crystal  space group  case  expt.  functional  remark  V/N [Å^3/atom]
rhombohedral tungsten(III) chloride  R-3c  -  -  HSE06 hybrid DFT  doubtful: a missing or small moment may come from starting with too little spin, or none  21.1
tetragonal Cd₂HgTe₃  P-4m2  -  -  DFT (PBEsol)  -  34.3
Mg3La3Zn2Al  P-62m  -  -  HSE06 hybrid DFT  -  26.1
monoclinic ZnAsS₃  C2/m  under biaxial strain of +1% in the (001) plane  -  rVV10  -  21.9
cubic barium iron tantalate  Fm-3m  -  -  r2SCAN meta-GGA  not the ground state  13.4
hexagonal lead telluride  P6₃/mmc  +0.8% [11-20] uniaxial strain  unstrained PbTe (Fm-3m): volume 33.73 Å³/atom (diffraction)  SevenNet-l3i5 (machine-learned potential)  -  35.6
NbVSi  P4/nmm  -  -  OFR2  -  14.5
monoclinic Sn₂PtS₃Se₃  Cm  -  -  DFT-LDA  doubtful: it relaxed to a cell whose proportions differ from the given one's by over 8%  21.3